DFT results

As measured, UNCl (P4/nmm) has a = 3.979, c = 6.811 Å. When UNCl in P4/nmm, #129 is calculated with GGA-PBEsol, the lattice constant a is 3.815 Å, the lattice constant c is 6.969 Å, the density is 9.414 g/cm³, the mean distance to the nearest neighbour is 2.505 Å and the shortest distance between two atoms is 2.228 Å.

When Be4Cu8Sn4PS15 in Cm, #8 is calculated with r²SCAN, the lattice constant a is 22.75 Å, the lattice constant b is 7.365 Å and the lattice constant c is 7.415 Å.

We ran r²SCAN on Zn-site Al (site 2 of 2) in Zn2SnGeO6 in R3, #146 (1 in every 8 substituted) and found that its lattice constant a is 5.139 Å, its lattice constant c is 13.75 Å, its mean distance from the doped site to its 3 nearest neighbours is 1.879 Å and its change in volume per atom is 0.731 %.

When Se substituting for Po (next to 2 La and 4 Y) in LaY3Po4 in Pm-3m (1 in 16) is calculated with r²SCAN, the lattice constant a is 6.402 Å, the mean distance from the doped site to its 6 nearest neighbours is 2.844 Å and the change in volume per atom is -1.082 %.